optB86b-vdW run on Pb₃IF₅ [Amm2] finished: net moment = 0.00 μB per atom
r2SCAN+rVV10 run on Li2ReI6 [P-62m] finished: net moment = 0.33 μB per atom
DFT (r2SCAN) run on ScTbO₃ [R3̄] finished: volume = 13.1 Å³ per atom [experiment: ScTbO3 (Pnma): volume = 12.39 Å³/atom (diffraction)]
r2SCAN+U run on trirutile WV₂O₆ finished: energy of formation = -2.42 eV per atom
the RPA on formation and cohesion (on PBEsol's orbitals) run on Au₂Li₂Si [C2/m] finished: cohesive energy by the RPA = 3.12 eV per atom, formation energy by the RPA = -0.38 eV per atom
r2SCAN+rVV10 run on K3Cu3AlF12 [R-3m] finished: density = 3.86 g/cm³, energy above competing phases = 35 meV/atom, cohesive energy = 4.26 eV/atom
DFT (r2SCAN) run on CoWSi [Imma] finished: density = 12.53 g/cm³, cohesive energy = 6.13 eV/atom, states at Fermi level = 0.46 per eV per atom
DFT (r2SCAN) run on CuKSe [P4/nmm], NSP calculation finished: energy of formation = -0.73 eV per atom
DFT (r2SCAN) run on BaMg₂P₂O₈ [P3̄] finished: density = 3.13 g/cm³, energy above competing phases = 14 meV/atom, cohesive energy = 5.63 eV/atom
DFT-PBE run on PdK₂P₂ [Cmcm] finished: density = 3.01 g/cm³, energy above competing phases = -107 meV/atom, cohesive energy = 3.03 eV/atom [experiment: density = 3.142 g/cm³ (K2PdAs2 type, X-ray)]
hybrid DFT (HSE06) run on LiScTiO4 [Cm] finished: calculated least direct gap = 4.75 eV
DFT-PBEsol run on NaLiBa2F6 [R-3] finished: volume = 13.9 Å³ per atom
DFT (r2SCAN) run on Cu₃ZnO₈As [R3m] finished: largest atomic moment = 0.94 μB, magnetisation = 0.00 T, lead of parallel spins over the best other order = -30 meV per magnetic atom
DFT (r2SCAN) run on La₃B₂N₄ [Immm] finished: density = 6.40 g/cm³, energy above competing phases = -17 meV/atom, cohesive energy = 6.33 eV/atom, states at Fermi level = 0.12 per eV per atom [experiment: density = 6.43 g/cm³ (orthorhombic, single crystal, calculated from X-ray cell, X-ray diffraction)]
r2SCAN+D4 run on Si₃N₂H₃Cl₇ [Cm] finished: energy of formation = -1.13 eV per atom
DFT (r2SCAN) run on Mg2Ni3GaH2 [P4/mmm] finished: volume = 10.8 Å³ per atom
r2SCAN+rVV10 run on CuYOSe [P4/nmm] finished: net moment = 0.00 μB per atom
r2SCAN+rVV10 run on ordered K₀.₅Na₀.₅Si₄ [P2₁/c] finished: bulk modulus = 31 GPa
r2SCAN+rVV10 run on FeIn2Se4 [R3m] finished: net moment = 0.00 μB per atom
r2SCAN+rVV10 run on AuRbS [Pnma] finished: energy of formation = -0.82 eV per atom
r2SCAN+rVV10 run on Gd(NO3)(OH)2 [P21] finished: largest atomic moment = 6.89 μB, magnetisation = 0.00 T, lead of parallel spins over the best other order = -1 meV per magnetic atom
DFT (r2SCAN) run on Tc₂Pr₂O₇ [Fd3̄m] (remark: 4f levels left out) finished: calculated least direct gap = 1.62 eV
DFT (r2SCAN) run on Ho₃Na₂F₁₁ [P1] (remark: 4f levels left out) finished: calculated band gap = 7.66 eV
DFT-PBEsol run on PtNdSb [P6₃mc] finished: energy of formation = -1.11 eV per atom
r2SCAN+U run on NiRbCl₃ [Pm3̄m] finished: volume = 23.1 Å³ per atom [experiment: NiRbCl3 (P63/mmc): volume = 24.74 Å³/atom (diffraction)]
DFT-PBE run on VZr₃Sb₅ [P6₃/mcm] finished: density = 7.64 g/cm³, cohesive energy = 4.49 eV/atom, states at Fermi level = 0.85 per eV per atom
r2SCAN+rVV10 run on RbPd3S2 [C2/m] finished: energy of formation = -0.54 eV per atom
r2SCAN+rVV10 run on IrBiS₃ [R3̄] finished: energy of formation = -0.39 eV per atom
PET-MAD, harmonic (on a structure that the potential relaxed and DFT didn't) run on HgLa₃N [Imma] finished: lowest optical phonon at Γ (negative if imaginary) by a learned potential = 16 cm⁻¹, highest phonon at Γ without the LO shift by a learned potential = 336 cm⁻¹, lowest phonon among the waves that double the cell (negative if imaginary) by a learned potential = 20 cm⁻¹, most imaginary phonon (negative, or 0 if there is none) by a learned potential = 0 cm⁻¹, top of the phonon spectrum by a learned potential = 346 cm⁻¹, mean phonon frequency by a learned potential = 116 cm⁻¹
DFT (r2SCAN) run on Au₅K₃Si₂ [P3̄m1] finished: calculated band gap = 0.00 eV
DFT (r2SCAN) run on CrTiS2 [P63/mmc] finished: volume = 15.3 Å³ per atom
DFT (r2SCAN) run on Rb3Ba2BiI4 [R-3m] finished: net moment = 0.00 μB per atom